| compound | space group | system | experimental value | method | result |
|---|---|---|---|---|---|
| TiV$_2$S$_7$ | Pmmn | - | - | r²SCAN+rVV10 | volume 18.3 Å³/atom |
| kesterite-type copper magnesium tin sulfide | - | light: sun, lifetime: 1, gap: HSE06, bands: semilocal | - | AMSET (on r²SCAN's bands) | mobility of electrons in the cell 661.5 cm²/(V s); mobility of holes in the cell 35.3 cm²/(V s) |
| CuPtSe2 | P2/m | - | - | r²SCAN+rVV10 | formation energy -0.30 eV/atom |
| LuTaRu4Sn2 | I41/amd | (101) surface | - | r2SCAN | work function 3.72 eV |
| LiBe4P3 | I-4m2 | - | - | r2SCAN | volume 14.3 Å³/atom |
| Mo$_4$CrMnFe$_2$Pt$_8$ | P4/mmm | - | - | r2SCAN | bulk modulus 232 GPa |
| Al$_2$MoO$_5$ | P2$_1$/c | - | - | r2SCAN | formation energy -2.82 eV/atom |
| AgGe$_4$As$_3$ | P-43m | - | - | r2SCAN | net magnetic moment 0.00 μB/atom |
| ordered Cd$_{0.4}$Zn$_{0.6}$O | Cmc2$_1$ | - | - | r2SCAN | volume 12.6 Å³/atom |
| wurtsalt ZnZrN2 | P3m1 | - | - | r2SCAN | volume 12.3 Å³/atom |
| Mo4RuB4 | C2/m | - | - | r2SCAN | density 9.09 g/cm³; cohesive energy 6.39 eV/atom; states at Fermi level 0.50 per eV per atom |
| wurtzite magnesium selenide | P6$_3$mc | - | MgSe (Fm-3m): bulk modulus 62.8 GPa (powder, energy-dispersive X-ray diffraction under pressure) | r²SCAN+rVV10 | bulk modulus 51 GPa |
| PdTe2O5 | C2/c | - | - | G0W0 with the Bethe-Salpeter equation (from r²SCAN) | energy of the lowest direct exciton by G0W0 and the Bethe-Salpeter equation 1.65 eV |
| Ca$_4$TiO$_5$ | C2/m | - | - | r²SCAN+U | largest atomic moment 0.64 μB; magnetisation 0.00 T; lead of parallel spins over the best other order -53 meV per magnetic atom |
| neodymium sesquioxide | I4/mmm | - | Nd2O3 (P-3m1): density 7.31 g/cm³ | r2SCAN | density 6.89 g/cm³ |
| RuPoBr$_6$ | C2 | - | - | r²SCAN+rVV10 | net magnetic moment 0.00 μB/atom |
| As$_4$Te$_4$ | P2$_1$/c | - | - | r2SCAN | formation energy 0.04 eV/atom |
| SrMo$_2$O$_6$ | C2/m | - | - | r2SCAN | formation energy -2.47 eV/atom |
| Pd$_2$SnS$_{12}$ | P-1 | - | - | r²SCAN+rVV10 | formation energy -0.20 eV/atom |
| Hf$_5$Nb$_3$ | P3m1 | - | - | r2SCAN | formation energy 0.08 eV/atom |
| CsSiNH$_4$F$_{14}$ | P1 | - | - | r2SCAN | density 2.56 g/cm³; cohesive energy 3.42 eV/atom |
| dititanium trioxide | Immm | - | Ti2O3 (R-3c): volume 10.44 Å³/atom (diffraction) | r²SCAN+U | volume 11.3 Å³/atom |
| Ca$_3$LaGaSb$_4$ | P2$_1$/c | - | - | r2SCAN | volume 31.4 Å³/atom |
| Nb$_{11}$B$_2$N$_5$ | Pmn2$_1$ | - | - | PBEsol | density 8.20 g/cm³; energy above competing phases 57 meV/atom; states at Fermi level 0.46 per eV per atom |